Computed values

Within PBE, the titanium tungsten nitride TiWN₂ (space group P3m1) is found to have an atomic volume of 11.9 Å^3/atom.
Zr3Si3N8 (space group P-6) was studied in MACE-MPA-0 (machine-learned potential), where its C44 equals 19.79 GPa and its Voigt-Reuss-Hill Poisson ratio ν_VRH equals 0.433.
the sodium lithium oxide NaLiO₂ (space group P6₃/mmc) was studied in SevenNet-l3i5 (machine-learned potential), where its E_f equals -1.08 eV per atom.
ZrSiC₂ (space group P6₃mc) (+3% biaxial strain in the (0001) plane) was studied in HSE06, where its calculated energy gap equals 1.69 eV.
ZrO2 (space group P42/nmc) (+2% uniaxial strain along [001], other dimensions held) was studied in GW (G0W0@PBE), where its calculated minimum direct energy gap equals 5.702 eV. Measurements on ZrO2 (tetragonal, P42/nmc) find a smallest direct gap of 5.87 eV (film, nanostructure, 5 nm layers in Al2O3 nanolaminate, Al2O3 absorption subtracted, optical transmission and reflection).
Within PBEsol, WPt6Al6 (space group Cm) (-2% biaxial strain in the (001) plane) is found to have a lattice parameter along the a axis of 10.16 angstrom, a cell length b of 7.546 angstrom, a c lattice constant of 6.524 angstrom, a density of 12.45 g/cc, an average distance from each atom to its closest neighbor of 2.528 angstrom and a smallest first-neighbour distance of tungsten of 2.628 angstrom.
TiTaRuCu intermetallic (space group P4mm) was studied in PET-OMat-S (machine-learned potential), where its arithmetic mean of the Voigt and Reuss shear moduli equals 70.59 GPa, its E_Hill equals 188.3 GPa, its C11 equals 288.6 GPa, its C12 equals 135.3 GPa, its C13 equals 154.0 GPa and its C33 equals 238.1 GPa.
Within PBE+D3(BJ), an ultrathin sheet of MgI₂ (magnesium iodide) (-0.8% uniaxial strain in its plane, at right angles to a shortest lattice vector) is found to have an ionization energy of 6.30 eV.
CsCl-type iron monoaluminide (+1.6% biaxial strain in the (001) plane, other dimensions held) was studied in revPBE, where its N(E) within ~0.2 eV of E_F equals 1.195 states/eV per atom, its avg. Fermi velocity v_F equals 2.814 10⁵ m/s, its spin polarization around the Fermi energy equals -78.83 %, its highest spin magnetic moment among all atomic sites equals 0.782 μB, its elastic strain energy equals 6.931 meV atom⁻¹ and its average in-plane stress (tensile positive) equals 5.485 GPa. Experiment gives unstrained FeAl (Pm-3m) an ordered moment of 0 μB (for Fe).
Li4GeCO6 (space group C2) (at 8 GPa) was studied in PBEsol, where its effective mass of electrons equals 1.42 m₀.
Within PBE, wurtzite cadmium telluride (space group P6₃mc) (remark: without LO-TO splitting) is found to have a top zone-centre optical mode of 138 cm-1. Experimentally, CdTe (F-43m) has a highest zone-centre phonon of 141 cm⁻¹ (Raman scattering).
Within SevenNet-0 (machine-learned potential), the chromium titanium zirconium nitride CrTiZrN₃ (space group Imm2) is found to have an E_f of -1.26 eV per atom.
TaNbCo₄ intermetallic (space group R3̄m) was studied in MACE-MPA-0 (machine-learned potential), where its C44 equals 71.64 GPa, its Voigt-Reuss-Hill Poisson ratio ν_VRH equals 0.356, its polycrystalline P-wave velocity equals 5.547 km s⁻¹, its polycrystalline shear wave velocity equals 2.620 km s⁻¹ and its Debye characteristic temperature from elastic data equals 375.6 K.
the neodymium nickel silicide Nd₂NiSi₃ (space group P6̄m2) was studied in PET-OMat-S (machine-learned potential), where its E_f equals -0.70 eV per atom.
Pd2Si (space group P63/mmc) (at 6 GPa) was studied in PBEsol, where its N(E) within ~0.2 eV of E_F equals 0.442 states/eV per atom.
Ni₃In₂Bi₂ intermetallic (space group C2/m) (+4.5% biaxial strain in the (100) plane) was studied in r²SCAN, where its longest Bi–X distance (X = first-shell neighbor) equals 3.197 angstrom and its ε_⊥ (normal to the (100) plane) equals -4.744 %.
MgGa2Sb2 (space group R-3m) was studied in LDA, where its atomic volume equals 25.1 Å^3/atom.
Within r²SCAN, GeSiCSn (space group P3m1) (+1.6% biaxial strain in the (0001) plane) is found to have an atomic volume of 19.0 Å^3/atom.
Within PBEsol, Ag4BN2Cl (space group P4/mmm) is found to have an atomic volume of 15.5 Å^3/atom.
Within LDA, an ultrathin sheet of SnPbSSe (+0.75% biaxial strain in its plane) is found to have an average distance from each atom to its closest neighbor of 2.640 angstrom, a z_max − z_min of the atomic positions of 2.729 angstrom, a smallest first-neighbour distance of tin of 2.552 angstrom and a longest Sn–X distance (X = first-shell neighbor) of 2.552 angstrom.
Within PBEsol, 1T-rhodium ditelluride (+2.4% biaxial strain in the (0001) plane) is found to have an ε_⊥ (normal to the (0001) plane) of -2.581 %.
HfSi₃O₈ (space group P3) (at 1.5 GPa) was studied in PBEsol, where its atomic volume equals 17.4 Å^3/atom.
In₂NP (space group R3m) was studied in PET-OMat-S (machine-learned potential), where its atomic volume equals 21.0 Å^3/atom.
clausthalite (lead selenide) (+2% biaxial strain in the (001) plane, other dimensions held) was studied in GW (G0W0@LDA), where its calculated minimum direct energy gap equals 0.596 eV. Experiment gives unstrained PbSe (rocksalt, Fm-3m) a smallest direct gap of 0.29 eV (300 K).
Within optB88-vdW, the platinum zinc germanide PtZnGe₂ (space group P3̄m1) is found to have a N(E) within ~0.2 eV of E_F of 0.418 states/eV per atom and an avg. Fermi velocity v_F of 7.544 10⁵ m/s.
BiScO₃ (bismuth scandate) (space group P4mm) (at 4 GPa) was studied in MACE-MPA-0 (machine-learned potential), where its atomic volume equals 14.4 Å^3/atom. As measured, BiScO3 (C2) at ambient pressure has a volume of 13.73 Å³/atom (diffraction).
VPt2S3Se3 (space group P3m1) (on the lattice of SnPt2S3Se3) was studied in rev-vdW-DF2, where its N(E) within ~0.2 eV of E_F equals 0.341 states/eV per atom, its spin polarization around the Fermi energy equals 75.13 % and its highest spin magnetic moment among all atomic sites equals 1.374 μB.
Within LDA, rock-salt HfN (space group Fm-3m) is found to have an atomic volume of 11.1 Å^3/atom. Experiment gives HfN (Fm-3m) a volume of 11.53 Å³/atom (diffraction).
An ultrathin sheet of MoS₂ (molybdenum disulfide) was studied in PBE, where its lowest ω_opt(Γ) (< 0 if imaginary) equals 276.7 cm-1.
AgFeS2O8 (space group C2/m) was studied in PBEsol, where its E_f equals -1.25 eV per atom.
Within r2SCAN+rVV10, orthorhombic ZnSb (space group Pbca) (+1% uniaxial strain along [100]) is found to have an elastic strain energy of 0.623 meV atom⁻¹ and a stress along the uniaxial loading direction (positive for tension) of 0.825 GPa.
Within PBE+SOC, the titanium niobium germanide TiNbGe₂ (space group Cmmm) (at 10 GPa) is found to have a N(E) within ~0.2 eV of E_F of 0.488 states/eV per atom and an avg. Fermi velocity v_F of 4.344 10⁵ m/s.